First-principles data

NaLiZnS2 [P3m1], -0.75% biaxial strain in the (0001) plane by HSE06 => calculated band-gap energy 3.09 eV [experiment: unstrained NaLiZnS2 (alloy, P-3m1): band gap = 3.41 eV (UV-Vis transmission)]
monoclinic NiAu5 [C2/m] by N12 => electronic DOS in a window of about ±0.2 eV centered on the Fermi energy 0.425 states/eV per atom
La2Cu2ZnCd [P-3m1] by MACE-MPA-0 (machine-learned potential) => C44 18.10 GPa, Poisson's ratio (Hill) 0.355, polycrystalline longitudinal sound velocity 3.233 km s⁻¹, polycrystalline transverse sound velocity 1.534 km s⁻¹, elastic-constant Debye temperature TD 179.9 K
monoclinic Y3Sc3AsS5 [Cm] by r2SCAN => electronic DOS in a window of about ±0.4 eV centered on the Fermi energy 0.453 states/eV per atom
tetragonal La2Pd2Tl [P4/mbm], under an applied pressure of 1.5 GPa by r2SCAN => change in cell volume -1.911 %
Au2CuIn [Fm-3m] by PET-MAD-S 1.6 (machine-learned potential) => bulk modulus B0 117 GPa
triclinic C26H17F2NO4 [P-1], under an applied pressure of 6 GPa by HSE06+D3(BJ) (remark: doubtful: the cell isn't fully relaxed) => calculated band-gap energy 3.53 eV
Sb4Te3 [R-3m], -3% uniaxial strain along [11-20] by MACE-MPA-0 (machine-learned potential) => elastic strain energy 3.475 meV per atom, σ_uniaxial (tensile > 0) -1.117 GPa
tetragonal BaZrO3 (barium zirconate) [I4/mcm], sheared by +4.5% between the [100] and [001] axes by PET-OMat-S (machine-learned potential) (remark: doubtful) => elastic strain energy 8.073 meV per atom, shear stress τ 3.776 GPa
monoclinic VZr5C6 [C2/m] by r2SCAN => V/N 12.4 A^3/atom
Bi2Te3-type indium(III) telluride, under an applied pressure of 1 GPa by r2SCAN+D3(BJ) => calculated band-gap energy 0.00 eV [experiment: In2Te3 (α, F-43m) at ambient pressure: band gap = 1.2 eV (0 K)]
monoclinic Hf2ZrNbO8 [C2/m] by SevenNet-l3i5 (machine-learned potential) => bulk modulus B0 210 GPa